- tetragonal LaAlGe (I4$_1$md), under 1 GPa pressure: r²SCAN (remark: doubtful) mean density of states in a window of roughly ±0.2 eV centred on E$_F$ 0.177 states/eV per atom
- YPt2 (Fd-3m): GGA-PBEsol mean density of states in a window of roughly ±0.2 eV centred on E$_F$ 0.550 states/eV per atom, intraband plasma frequency ω$_p$ (isotropic average) 3.721 eV, directionally averaged resistivity–mean free path product 16.93 10⁻¹⁶ Ω m²
- Cu3Au-type ScPt$_3$, ε = +4.5% along [001], all other strain components zero: PET-MAD-S 1.6 (machine-learned potential) (remark: without LO-TO splitting) highest Γ-point phonon frequency 190 cm-1
- orthorhombic SnGe$_3$O$_8$ (Immm): rigid-ion Morse (force field) excess enthalpy over a mechanical mixture of P42/mnm SnO$_2$ and P42/mnm GeO$_2$ 32.85 meV/atom
- 2H-YCuO$_2$ (P6$_3$/mmc): LDA bulk modulus B 139 GPa
- ZnO: rSCAN volume 12 Å³/atom [experiment: volume = 11.90 Å³/atom (293 K, diffraction)]
- Ir3RhAl4 (Im-3m): GGA-PBEsol isotropic shear modulus μ (Hill approximation) 115.0 GPa, Young's modulus (Voigt–Reuss–Hill average) 297.1 GPa, maximum zone-centre phonon frequency ω$_{max}$ of the modelled cell 347.6 cm-1, excess enthalpy over a mechanical mixture of Pm$\bar{3}$m IrAl and Pm$\bar{3}$m RhAl -2.044 meV/atom, ν$_{VRH}$ 0.292, aggregate compressional wave velocity V$_P$ 5.647 km/s
- tetragonal TiAgCuW (P4mm): GGA-PBE (remark: doubtful) total magnetic moment per atom 0.1 Bohr magnetons per atom
- antifluorite Na2Se (Fm-3m), +1.5% uniaxial strain along [001]: LDA calculated lowest direct band-gap energy E$_{dir}$ 2.014 eV
- tetragonal AlBN$_2$ (P$\bar{4}$m2): MS2 volume 8 Å³/atom
- tetragonal CsRbH$_2$ (P4/mmm): r²SCAN volume 30 Å³/atom
- trigonal K$_2$PdC$_2$ (P$\bar{3}$m1), uniaxially strained by +1% along [0001]: GLLB-SC calculated lowest direct band-gap energy E$_{dir}$ 3.337 eV [experiment: unstrained K2PdC2 (P-3m1): smallest direct gap = 2.55 eV (powder, diffuse reflectance)]
- 4H hexagonal Ag, -3% equibiaxial strain in (0001): EAM (force field) strain energy 21.18 meV/atom, half-trace of the in-plane stress tensor (compression negative) -7.185 GPa
- α-Pt$_2$Si, -1.5% equibiaxial strain in (001): revPBE mean density of states in a window of roughly ±0.2 eV centred on E$_F$ 0.244 states/eV per atom, Fermi velocity averaged over the Fermi surface 10.92 10⁵ m/s, strain energy 8.163 meV/atom, half-trace of the in-plane stress tensor (compression negative) -5.303 GPa
- CrB-type NiB, -1.2% equibiaxial strain in (100): revPBE mean density of states in a window of roughly ±0.2 eV centred on E$_F$ 0.287 states/eV per atom, Fermi velocity averaged over the Fermi surface 4.424 10⁵ m/s
- Heusler TiCu2In (Fm-3m): PET-OMAD-S (machine-learned potential) bulk modulus B 125 GPa
- CdZnS2 (P3m1): WC volume 22 Å³/atom
- cubic TaPt$_2$Ga (Fm$\bar{3}$m): GGA-PBEsol ΔH$_f$ -0.5 eV/atom
- NaTl-type LiGa: PET-OMAD-S (machine-learned potential) isotropic shear modulus μ (Hill approximation) 25.96 GPa, Young's modulus (Voigt–Reuss–Hill average) 65.36 GPa, C$_{11}$ 61.58 GPa, C$_{12}$ 36.91 GPa, C$_{44}$ 42.51 GPa, ν$_{VRH}$ 0.259
- hexagonal MoB (P$\bar{6}$m2): revPBE mean density of states in a window of roughly ±0.2 eV centred on E$_F$ 0.891 states/eV per atom, Fermi velocity averaged over the Fermi surface 4.194 10⁵ m/s
- B32 LiAl, uniaxially strained by +1.5% along [111]: PBE+D4 mean density of states in a window of roughly ±0.2 eV centred on E$_F$ 0.175 states/eV per atom, Fermi velocity averaged over the Fermi surface 5.544 10⁵ m/s, strain energy 1.236 meV/atom, stress along the uniaxial loading direction (positive for tension) 1.763 GPa
- cubic ReO$_3$, under 5 GPa pressure: revPBE volume 13 Å³/atom [experiment: ReO3 (Pm-3m) at ambient pressure: volume = 13.02 Å³/atom (diffraction)]
- wurtzite CdTe (P63mc): SCAN volume 34 Å³/atom [experiment: CdTe (F-43m): volume = 34.01 Å³/atom (diffraction)]
- AlAg (R-3m), on the lattice of AlCu: GGA-PBEsol electrical resistivity at 300 K 5 μΩ-cm